formula  symmetry  system  measured  method  remark  result
α-NiS  -  -  -  WC  -  density of states N(E) averaged over approximately E_F ± 0.2 eV 0.661 states/eV per atom; mean Fermi velocity ⟨v_F⟩ 3.341 10⁵ m/s
MoO3  -  nanosheet, +1.5% biaxial strain in its plane  -  PBEsol  -  conduction band minimum below the vacuum level 6.72 eV
ordered AlTe0.25Se0.375S0.375  P3m1  -  -  PET-OMat-S+D3(BJ) (machine-learned potential)  without LO-TO splitting  highest phonon wavenumber at q = 0 (without LO–TO splitting) 458 cm⁻¹
YbNaSe2  R-3m  -1% uniaxial strain along [1-100]  unstrained YbNaSe2 (phase I, rhombohedral, hexagonal axes, R-3m): a = 4.054, c = 20.746 Å (powder, synchrotron XRD)  PBE  -  length of lattice vector a 4.050 Å; unit-cell parameter c 21.04 Å; mass density 5.863 g/cc; ⟨d_NN⟩ 2.875 Å; shortest Yb nearest-neighbour distance 2.825 Å; largest Yb–ligand distance in the first coordination shell 2.836 Å
BaTiS3  Amm2  -  -  MACE-MPA-0 (machine-learned potential)  -  ΔE_f -1.63 eV atom⁻¹
CuCdO2  P4/mmm  -  -  PBE  -  ΔE_f -0.66 eV atom⁻¹
Co2Au3In3  P3m1  -3% uniaxial strain along [0001]  -  LDA  doubtful  total energy per atom referenced to zero strain 1.754 meV/atom
GeBiSbSe4  I-4m2  -  -  PET-OMAD-S (machine-learned potential)  -  mean atomic volume 25.9 Å³/atom
MnVB4  Pmmm  +1.2% biaxial strain in the (100) plane  -  PBE  -  largest Mn–ligand distance in the first coordination shell 2.306 Å; strain perpendicular to the (100) plane -0.441 %
ordered HfGe0.5Si0.5O4  I-4  -  -  MACE-MPA-0 (machine-learned potential)  -  Voigt–Reuss–Hill shear modulus 96.50 GPa; Young's modulus E in the Hill approximation 253.0 GPa; elastic stiffness c11 411.2 GPa; elastic stiffness c12 168.1 GPa; elastic stiffness c13 140.2 GPa; elastic stiffness c33 312.2 GPa
ordered YNi4Ga0.5Al0.5  Cmmm  -0.5% biaxial strain in the (010) plane  -  PBEsol  -  mean atomic volume 13.5 Å³/atom
SnBaO2S  P4/mmm  -  -  CHGNet 0.3.0 (machine-learned potential)  -  bulk modulus 104 GPa
FePO4  Cmcm  +2% biaxial strain in the (001) plane  -  PET-OMat-S (machine-learned potential)  -  total energy per atom referenced to zero strain 7.369 meV/atom; avg. in-plane stress (+ = tension) 5.154 GPa
low cristobalite (SiO2)  -  -  volume = 14.27 Å³/atom (296 K, diffraction)  optB88-vdW  -  mean atomic volume 13.6 Å³/atom
CuAu-ordered AlInAs2  P-4m2  -  -  PBEsol+D3  -  electron effective mass 0.06 m_0
W2S3Se  P-3m1  -1.2% biaxial strain in the (0001) plane  -  LDA  -  calculated band-gap energy 0.64 eV